DFT results

| crystal | symmetry | case | theory | remark | result | measured |
|---|---|---|---|---|---|---|
| Na4RuIr3Si4 | P-42m | - | r2SCANh | - | density 6.43 g/cm³; energy relative to the most stable decomposition products 37 meV atom⁻¹ | - |
| CuSe (copper(II) selenide) | P6_3mc | - | r²SCAN | - | mean atomic volume 20.1 Å³/atom | CuSe (P63/mmc): volume 19.31 Å³/atom (diffraction) |
| Hf1 N1 O1 Rb1 | R3m | - | r2SCAN+rVV10 | - | shear modulus G 74 GPa; Young modulus 184 GPa | - |
| Ca5 Pt3(10-11) surface | P6_3/mcm | - | r²SCAN | - | surface energy σ 0.77 J/m² | - |
| CsNbO3 (cesium niobate) | P4mm | - | r2SCAN+rVV10 | - | formation enthalpy -2.73 eV/atom | - |
| Ac1 O4 V1 | Pna2_1 | - | HSE06 | - | calculated smallest direct band-gap energy Eg,dir 5.51 eV; calculated band gap with SOC 5.45 eV | - |
| Na2W2O7 (sodium ditungstate) | Cmce | F substituting for O (F_O) | the study of a defect in HSE06 (on r2SCAN's structures) | - | dopant donor level below the CBM (HSE06) 1.93 eV; EA − E_VBM of the defect (HSE06) 4.95 eV; deepest defect level from the nearest band edge (HSE06) 1.93 eV | - |
| double perovskite Sr2CaTeO6(100) surface | - | - | r²SCAN | perhaps lowered by a distortion | surface energy σ 1.29 J/m² | - |
| Ba1 Ca1 Te2 | R-3m | - | r2SCAN+rVV10 | - | net spin moment 0.00 μ_B/atom | - |
| Mg3 O14 Zn11 | R3 | - | r2SCAN+rVV10 | - | net spin moment 0.00 μ_B/atom | - |
| ScNi2P2 | P-3m1 | - | r²SCAN | - | B0 141 GPa | - |
| Sc6NbTe7Br7 | C2 | - | r2SCAN+D4 | - | density 4.57 g/cm³; energy relative to the most stable decomposition products 121 meV atom⁻¹ | - |
| Ag4 Ga4 Mg7 Pb1 Se16 | P1 | - | HSEsol | - | formation enthalpy -0.90 eV/atom | - |
| Ca2 Cl5 Rb1(021) surface | C2/m | - | r2SCAN+rVV10 | - | surface energy σ 0.19 J/m² | - |
| La5 Ni2 Si3 | P6_3/m | - | r²SCAN | the magnetic order is undecided | maximum atomic magnetic moment μ_max 0.22 μ_B; spontaneous magnetization 0.07 T; abs((N_↑ − N_↓)/(N_↑ + N_↓)) at EF 31 % | - |
| GeAs | P63/m | - | r²SCAN | - | shear modulus G 9 GPa; Young modulus 22 GPa | - |